Simulation summary

## Mo2CrMn3 in R-3m, -0.5% biaxial strain parallel to (0001)
r2SCAN meta-GGA results
atomic volume: 12.3 Å3/atom

## Mo3Rh2Cu3 in P-4m2
r2SCAN+SOC results
atomic volume: 13.7 Å3/atom

## In2SbBi in P-4m2
DFT-LDA results
atomic volume: 34.7 Å3/atom

## TaTiW2 in Imm2
r2SCAN meta-GGA results
atomic volume: 16.5 Å3/atom

## CuPS3 in P42/mnm, at 6 GPa
DFT-LDA results
atomic volume: 16.9 Å3/atom

## CuAu-ordered CuAlSe2 in P-4m2, -0.8% uniaxial strain along [110]
PET-MAD-S 1.6+D3(BJ) (machine-learned potential) results
atomic volume: 21.1 Å3/atom
lab value: unstrained CuAlSe2 (I-42d): volume = 21.54 Å³/atom (diffraction)

## NaAgCdPbO4 in I-4
BEEF-vdW results
atomic volume: 17.9 Å3/atom

## BeZnSe2 in R3m
r2SCAN+D3(BJ)-ATM+SOC results
atomic volume: 19.7 Å3/atom